How well do first-principles methods describe C5H4O4 (Cmcm)?

### Volume
| source | value | notes |
|---|---|---|
| r²SCAN+rVV10 | 9.79 Å³/atom | calculated |
| lab | 10.39 Å³/atom | 150 K, diffraction |